Calculated properties

We ran GGA-PBE on Sn2TiSiO8 (C2/m) and found that its density is 5.600 g/cm³, its mean distance to the nearest neighbour is 1.895 Å, its lattice constant a is 9.205 Å, its lattice constant b is 6.116 Å, its lattice constant c is 4.649 Å and its β of the conventional cell is 90.41 °. We ran HSE06@PBE on CaAl2HfO6 (Pmma) (Pmma order with 67% unlike pairs) and found that its calculated band gap is 6.08 eV. When BeZnO2 (P3m1) (-1.5% biaxial strain in the (0001) plane) is calculated with GW (G₀W₀@PBE), the calculated smallest direct gap is 3.970 eV. We ran GW (G₀W₀@PBEsol) on zinc-blende BP (F-43m) (-3% uniaxial strain along [110]) and found that its calculated smallest direct gap is 3.782 eV. As measured, BP (F-43m) has a smallest direct gap of 4.25 eV (film, photo- and electroreflectance). We ran GGA-PBEsol on NaCd4P3 (R-3m) and found that its lowest optical phonon at the zone centre (negative if imaginary) is 40.82 cm⁻¹. We ran GGA-PBEsol on ZrNi4Zn (F-43m) (+1.6% biaxial strain in the (110) plane) and found that its volume is 12.7 Å³ per atom. When Ca3BN3 (P4/mmm) (+1.5% uniaxial strain along [100]) is calculated with GGA-PBEsol, the electron effective mass is 0.35 electron masses. When MnFeNi6 (P4/mmm) (+3.6% biaxial strain in the (110) plane) is calculated with GGA-PBEsol, the density of states within about 0.2 eV of the Fermi level is 0.764 states/eV per atom, the spin polarisation near the Fermi level is -40.44 %, the largest spin moment on one atom is 3.310 μB, the energy relative to the unstrained cell is 34.91 meV/atom and the mean in-plane stress, positive in tension is 13.70 GPa.